DFT results

When Hf2CN (R3m) is calculated with r2SCAN+D3(BJ)-ATM, the DOS near EF (about ±0.2 eV) is 0.299 states/eV per atom and the mean Fermi velocity ⟨vF⟩ is 5.546 10⁵ m/s.
When InTi2N MAX phase is calculated with DFT (r2SCAN), the ΔEf is -1.22 eV atom⁻¹.
When AgRb3Cl4 (Pm-3m, cubic) is calculated with DFT (LDA), the volume per atom is 28.9 Å³ per atom.
When SnInNb6 (Pm-3, cubic) is calculated with PET-OMAD-S (machine-learned potential) (remark: doubtful: the cell and its end members may not have kept one structure), the enthalpy of mixing ΔH_mix from the Pm-3n end members Nb3Sn and Nb3In is 1.565 meV/atom.
When CuIrW2 (Pmm2, orthorhombic) (fixed W2IrPt cell) is calculated with DFT (LDA), the DOS near EF (about ±0.2 eV) is 0.673 states/eV per atom and the mean Fermi velocity ⟨vF⟩ is 3.924 10⁵ m/s.
We ran DFT-PBEsol on 2H-SiC (P6_3mc, hexagonal) and found that its volume per atom is 10.3 Å³ per atom. Experiment gives it a volume of 10.34 Å³/atom (diffraction).
We ran LAK on PdSr2O3 (Immm, orthorhombic) and found that its calculated Eg (direct) is 1.026 eV.
We ran PBEsol+D3 on hexagonal La2O2S and found that its calculated band gap Eg is 2.97 eV.
We ran DFT-PBEsol on ScAl2N3 (P-3m1) and found that its calculated band gap Eg is 1.00 eV.
We ran DFT (LDA) on rock-salt NaCl (Fm-3m) and found that its bulk modulus B is 33 GPa. Measurements on it find a bulk modulus of 24.3 GPa.
We ran DFT (LDA) on Heusler ZrPd2Al (Fm-3m) and found that its ΔEf is -0.83 eV atom⁻¹.
When ordered Mg0.5Zn0.5S0.5Se0.5 (P3m1, trigonal) is calculated with GW (G0W0 from PBE), the calculated Eg (direct) is 3.104 eV.
We ran DFT-PBE on wurtzite ZnO (P6_3mc, hexagonal) and found that its hole effective mass (harmonic mean over directions) is 0.457 m_e. Experiment gives ZnO (P63mc) a hole mass of 0.59 m_e (wurtzite, single value).
When wurtzite CdSe is calculated with DFT (LDA), the hole effective mass (harmonic mean over directions) is 0.137 m_e. In the lab, it shows a hole mass of 0.6 m_e (density-of-states).
When ordered Mg0.5Zn0.5O (P4/mmm, tetragonal) (+2.4% biaxial strain parallel to (001)) is calculated with DFT-PBE, the hole effective mass (harmonic mean over directions) is 0.768 m_e.
When LuY2Na3S6 (C2/m, monoclinic) is calculated with DFT-PBEsol, the mean Y–neighbor distance (6 nearest neighbors) is 2.718 Å and the mean Lu–neighbor distance (6 nearest neighbors) is 2.678 Å.
We ran PET-OMat-S (machine-learned potential) on AlGaBAs3 (P3m1, trigonal) and found that its ΔEf is -0.08 eV atom⁻¹.
When rocksalt SnAs (P = 4.5 GPa) is calculated with WC, the volume per atom is 22.1 Å³ per atom.
When ordered AlSb0.5P0.5 (R-3m, rhombohedral) is calculated with RPBE, the ΔEf is -0.13 eV atom⁻¹.
When NaCl-type CaSe is calculated with PET-OMAD-S (machine-learned potential) (remark: without LO-TO splitting), the top zone-centre optical mode is 179 cm^-1. Measurements on it find a highest zone-centre phonon of 168 cm⁻¹ (single crystal, infrared reflection).
We ran DFT-PBEsol on CaRh2P2 (I4/mmm) (on the lattice of BaRh2P2) and found that its nearest-neighbor distance averaged over all atoms is 2.550 Å and its average nearest-neighbor distance at the 20-coordinate Ca site is 3.581 Å.
We ran DFT-PBE on NbRuRhAl (P4mm) and found that its ΔEf is -0.63 eV atom⁻¹.
We ran DFT-PBEsol on RhAgMg2 (Fm-3m, cubic) and found that its volume per atom is 15.9 Å³ per atom.
When TaW2 (I4/mmm) is calculated with DFT (r2SCAN), the bulk modulus B is 277 GPa.
When hexagonal LiO (P6_3/mmc, hexagonal) (+1.5% biaxial strain parallel to (11-20)) is calculated with PET-OMat-S (machine-learned potential), the volume per atom is 8.5 Å³ per atom. When unstrained LiO (P63/mmc) is measured, the volume is 8.47 Å³/atom (diffraction).
We ran DFT-PBEsol on rocksalt SrSe (Fm-3m, cubic) (-1.6% [110] uniaxial strain) (remark: doubtful) and found that its conduction-band effective mass is 0.37 m_e.
We ran DFT-PBEsol on fluorite-type BaF2 (P = 8 GPa) and found that its bulk modulus B is 99 GPa. Experiment gives BaF2 (Fm-3m) at ambient pressure a bulk modulus of 58.4 GPa (298 K, adiabatic, from single-crystal elastic constants, ultrasonic).
We ran PBE+D3(BJ) on 2H-AlN (+2% biaxial strain parallel to (0001)) and found that its volume per atom is 10.7 Å³ per atom. In experiments on unstrained AlN (P63mc), the volume is 10.43 Å³/atom (diffraction).
We ran DFT (r2SCAN) on antifluorite Li2Se (Fm-3m, cubic) (-0.8% [001] uniaxial strain) and found that its hole effective mass (harmonic mean over directions) is 0.617 m_e, its energy difference ΔE with respect to the unstrained lattice is 0.239 meV/atom and its uniaxial stress (tension positive) is -0.506 GPa.
When AuCu3-type Pt3Lu is calculated with PET-OMat-S (machine-learned potential), the volume per atom is 16.9 Å³ per atom. Experimentally, it has a volume of 16.33 Å³/atom (diffraction).
We ran DFT-PBEsol on ordered PdGe0.5Si0.5 (P4/mmm, tetragonal) and found that its volume per atom is 14.8 Å³ per atom.
We ran DFT-PBE on face-centered cubic Li and found that its volume per atom is 20.3 Å³ per atom. As measured, it has a volume of 21.35 Å³/atom (diffraction).